DFT results

When a neutral S vacancy (site 1 of 2) in Y6BiAs2S3 [P-1] (36-atom cell) is calculated with r2SCAN, the DOS near EF (about ±0.4 eV) is 0.340 states/eV per atom. When a Fe atom occupying a Ni lattice site (Fe(Ni)) in Ga2NiRh4Mn [P4/mmm] (1/4 substitution) is calculated with PBEsol, the substitution energy E_sub is -0.46 eV. When a neutral Pd vacancy (site 1 of 4) in PtPd9Au2 [P4/mmm] (24-atom cell, from the pure elements) is calculated with HSE06 (remark: doubtful: it includes the strain energy of another functional's geometry), the defect formation energy is 1.00 eV. Experiment gives Al2O3 (phase not stated) a mean surface energy of 0.905 J/m² (face). We ran r²SCAN+D3(BJ)-ATM on a (010)-oriented surface of aluminum oxide [C2/c] (film thickness 5.7 Å) and found that its surface energy is 1.93 J/m². When Sn2CuCoAgNi3 [Pm] is calculated with PBEsol+DMFT, the maximum dynamically screened moment of a d shell in the paramagnetic state is 0.536 μ_B, the largest unscreened (instantaneous) d-shell local moment is 1.473 μ_B and the mass enhancement m*/m is 1.621. In experiments on FeB (Pnma), the ordered moment is 1.1 μB (for Fe, 4 K, magnetisation). When iron monoboride [Pnma] is calculated with OFR2, the DOS near EF (about ±0.4 eV) is 0.733 states/eV per atom, the spin polarization near the Fermi level is -61.03 % and the largest single-site spin moment (m_max) is 1.233 μ_B. We ran PBEsol on GaZn7Ag4Mg4 [Immm] (middle pair) (remark: doubtful) and found that its energy change ΔE on forming the pair from isolated defects is -0.005 eV. When the (100) surface of Mg7InSn2 [I4/mmm] (7.2 Å film) is calculated with PBEsol, the work function φ is 3.95 eV. When GeS2 (amorphous) is measured, the optical gap is 3.15 eV. When germanium(IV) sulfide [I-42d] is calculated with LDA, the theoretical largest gap near EF is 2.494 eV and the theoretical E_LUMO − E_HOMO is 2.494 eV. When a neutral N vacancy (site 5 of 6) in Zr2TiNb3N6 [P3m1] (48-atom cell) is calculated with HSE06, the DOS near EF (about ±0.4 eV) is 0.275 states/eV per atom. When a neutral Pt monovacancy (V(Pt)) in BiPt2Sb [P-6m2] (32-atom supercell) is calculated with HSE06, the DOS near EF (about ±0.4 eV) is 0.430 states/eV per atom. When the (100) surface of CaCoMnGe2 [I-4m2] (7.9 Å film) is calculated with GAM, the magnetic moment is 0.67 Bohr magnetons per atom.